Computed values

| Crystal | Space group | Case | Theory | Remark | Result | expt. |
|---|---|---|---|---|---|---|
| tetragonal Mg3Pt12Au | P4/mmm, tetragonal | Zn_Mg (site 1 of 2), 1 in every 6 substituted | BEEF-vdW | - | DOS within ~0.4 eV of E_F 0.861 states/eV per atom | - |
| rhombohedral CdInSbSe | R3m, rhombohedral | (11-20) slab, slab thickness = 13.4 Å | hybrid DFT (HSE06) | - | VBM depth below vacuum 5.3 eV | - |
| monoclinic In2Ga2STe5 | Cm, monoclinic | neutral V_Ga (site 2 of 2), vs. pure elements, 30 atoms/cell | DFT-PBEsol | - | formation enthalpy 1.4 eV | - |
| tetragonal RhCu4Zn5 | P4/mmm, tetragonal | - | hybrid DFT (HSE06) | doubtful: it includes the strain energy of another functional's geometry | ΔE_f -0.2 eV/atom | - |
| hexagonal UPtAl | P-62m, hexagonal | neutral U_Pt (next to 3 Al and 6 U), vs. pure elements, 27 atoms/cell | hybrid DFT (HSE06) | doubtful: it includes the strain energy of another functional's geometry | formation enthalpy 4.5 eV | - |
| triclinic BaMnP2O7 | P-1, triclinic | - | SevenNet-0 (machine-learned potential) | - | volume 14 Å^3/atom | - |
| tetragonal NbRuRhAl | P4mm, tetragonal | - | DFT (r2SCAN) | - | DOS within ~0.2 eV of E_F 0.601 states/eV per atom; Fermi velocity averaged over the Fermi surface 4.301 10⁵ m/s | - |
| Pd3SeSTe4 | Cm | Sb substituting for Te (site 1 of 4), 1 in 12 | hybrid DFT (HSE06) | - | DOS within ~0.4 eV of E_F 0.330 states/eV per atom | - |
| tetragonal Mn4Co3Ni | I4/mmm, tetragonal | (100) slab, slab thickness = 6.0 Å | hybrid DFT (HSE06) | doubtful: it includes the strain energy of another functional's geometry | γ_surf 1.4 J m-2 | - |
| Ca3La5Se8 | R-3m | neutral Se vacancy (next to 3 Ca and 3 La), 32-atom cell | PBEsol+D3(BJ) | - | DOS within ~0.4 eV of E_F 0.532 states/eV per atom | - |
| γ-Mg2SiO4 | - | - | DFT-PBEsol | - | conduction-band effective mass 0.39 m_0 | - |
| rhombohedral GaS | R-3m, rhombohedral | Pd_S, 1 in every 14 substituted | HSE06+D3 | - | calculated width of the largest electronic gap close to E_F 2.089 eV; calculated highest occupied to lowest unoccupied eigenvalue gap 2.089 eV | GaS (3-layer polytype, R-3m): band gap = 2.55 eV (film, room-temperature photoluminescence) |
| In2S2Se | - | sheet | DFT (r2SCAN) | - | electron affinity (EA) 5.8 eV | - |
| monoclinic Sr4SbBr5 | C2/m, monoclinic | (010) slab, slab thickness = 9.2 Å | GAM | - | electron affinity (EA) 2.9 eV | - |
| trigonal PtAgBi2 | P-3m1, trigonal | - | DFT (LDA) | doubtful: it includes the strain energy of another functional's geometry | ΔE_f -0.1 eV/atom | - |
| La3Co2In4 | P3 | neutral In-on-Co antisite (9-fold site), 27-atom cell, from the pure elements | PET-OMat-S (machine-learned potential) | - | formation enthalpy 0.2 eV | - |
| cubic LiNbCoAl | F-43m, cubic | - | PET-OMat-S+D3(BJ) (machine-learned potential) | - | bulk elastic modulus 153 GPa | - |
| trigonal Mo2STe3 | P3m1, trigonal | - | r2SCAN+rVV10 | - | a 3.447 Å; cell parameter along the c axis 27.39 Å | - |
| trigonal LaHfSbO6 | P312, trigonal | (11-20) slab, slab thickness = 10.8 Å | TM | - | VBM depth below vacuum 6.8 eV | - |
| NiCo2Si2 | Pmma | - | mBEEF | - | DOS within ~0.4 eV of E_F 0.510 states/eV per atom | - |
| monoclinic SrPdIn3Ga | Cm, monoclinic | - | DFT-PBEsol | - | bulk elastic modulus 60 GPa | - |
| Hf2Nb2SeS3Te4 | P1 | - | r2SCAN+D3(BJ) | - | ΔE_f -1.1 eV/atom | - |
| MgTeMoO6 | P21212 | - | optB86b-vdW | - | calculated E_g^dir 3.098 eV | - |
| HfSn2GeO8 | P-4m2 | neutral O vacancy (next to 1 Hf and 2 Sn), 24-atom cell | DFT (r2SCAN) | - | calculated width of the largest electronic gap close to E_F 2.169 eV; calculated highest occupied to lowest unoccupied eigenvalue gap 2.169 eV | - |